Computed values

Formula	Symmetry	System	observed	Method	Remark	Result
tetragonal Ba4SbTe2I	I4/mmm	with the lattice vectors of Ba4SbTe2Br	-	r²SCAN+D3(BJ)	-	calculated Eg^dir 0.835 eV
cubic TiPdPb	F-43m	-	-	DFT-PBEsol	-	conduction-band effective mass 0.85 mₑ
tetragonal SrHfO3	I4/mcm	ε_biax = +3% in the (100) plane	-	DFT-r2SCAN	-	lowest optical phonon frequency at Γ (imaginary shown as negative) -58.87 cm⁻¹; ⟨ε∞⟩ 4.087; directionally averaged long-wavelength refractive index 2.022
monoclinic Cs2KCo3Se6	C2/m	ε_biax = +2.4% in the (100) plane, all other strains zero	-	MACE-MPA-0 (machine-learned potential)	without LO-TO splitting	highest Γ-point phonon frequency 223 cm⁻¹
rhombohedral Sc2Co3Al	R-3m	-	-	DFT-HSE06	doubtful: it relaxed to a cell whose proportions differ from the given one's by over 8%	calculated Eg 0.00 eV
alpha-AgGaO2	R-3m	-1% biaxial strain in the (0001) plane	unstrained AgGaO2 (β, Pna21): band gap = 2.1 eV	DFT-HSE06	-	calculated Eg^dir 3.403 eV
cubic TiS2	-	-	TiS2 (C2/m): volume = 39.12 Å³/atom (diffraction)	DFT-PBEsol	-	mean atomic volume 18.5 Å3/atom
hexagonal YHfB4	P6/mmm	periodic 1/1 multilayer	-	DFT-PBEsol	-	phonon resistivity ρph perpendicular to c at room temperature 6.836 micro-ohm cm; electron-phonon coupling strength λ 0.253; electron mean free path λ (300 K) 17.42 nm
R-Nb2O5	C2/m	-1% uniaxial strain along [001]	unstrained Nb2O5 (C2/m): volume = 14.64 Å³/atom (diffraction)	DFT-r2SCAN	-	mean atomic volume 13.9 Å3/atom
orthorhombic Hf2ZrTiN2	Amm2	-	-	OFR2	-	E_form -1.41 eV atom⁻¹
rhombohedral Sr2ScBiO6	R-3	-	-	DFT-r2SCAN	-	lowest optical phonon frequency at Γ (imaginary shown as negative) -34.01 cm⁻¹; ⟨ε∞⟩ 4.389; directionally averaged long-wavelength refractive index 2.095; signed birefringence (nε − nω) -0.023
Hg2GeTe4	I-4	+3.38% shear strain between [001] and [100]	-	DFT-PBEsol	without LO-TO splitting	highest Γ-point phonon frequency 226 cm⁻¹
monoclinic YVCu2Te4	P2/m	-	-	DFT-HSE06	-	E_form -0.80 eV atom⁻¹
rhombohedral FeScF6	R-3	with the lattice vectors of FeAuF6	-	MACE-MPA-0 (machine-learned potential)	without LO-TO splitting	highest Γ-point phonon frequency 597 cm⁻¹
tetragonal V2Pt3Zn	P4/mmm	uniaxially strained by +1.5% along [001], zero transverse strain	-	DFT-HSE06	-	density of states within about 0.2 eV of the Fermi energy 0.400 states/eV per atom; total energy per atom referenced to zero strain 3.542 meV atom⁻¹; σ (uniaxial, tension positive) 5.036 GPa
hexagonal Re2GaC	P63/mmc	-	-	DFT (LDA)	-	density of states within about 0.2 eV of the Fermi energy 0.801 states/eV per atom
AuAt	F-43m	-	-	LDA+SOC	-	E_form 0.30 eV atom⁻¹
orthorhombic MnCu2Al3	Cmmm	-	-	DFT-r2SCAN	-	D_calc 5.567 g/cm3; average distance from each atom to its closest neighbor 2.578 angstrom; lattice parameter a 3.973 angstrom; cell parameter along the b axis 12.01 angstrom; lattice constant c 3.287 angstrom; average distance from the Cu site to its 12 nearest neighbors 2.663 angstrom
ZnInGaSe4	I-4	-	-	DFT-r2SCAN	-	D_calc 5.217 g/cm3; average distance from each atom to its closest neighbor 2.457 angstrom; lattice parameter a 5.643 angstrom; lattice constant c 11.31 angstrom; mean In–neighbor distance (4 nearest neighbors) 2.608 angstrom; mean Ga–neighbor distance (4 nearest neighbors) 2.425 angstrom
monoclinic CoTe5	P2/m	under 2 GPa pressure	-	DFT-r2SCAN	-	lowest optical phonon frequency at Γ (imaginary shown as negative) -40.65 cm⁻¹
Be2SSe	I-42d	+0.8% uniaxial strain along [100]	-	PET-OMAD-S+D3(BJ) (machine-learned potential)	-	mean atomic volume 15.1 Å3/atom
tetragonal ScPd2Cu	I4/mmm	-	-	vdW-DF3-opt2	-	calculated Eg 0.00 eV
Ca2RhNiZn	Cm	-	-	DFT-r2SCAN	-	mean atomic volume 19.4 Å3/atom
trigonal Mg4SiGeO8	P3m1	-	-	MACE-MPA-0 (machine-learned potential)	-	mean atomic volume 11.1 Å3/atom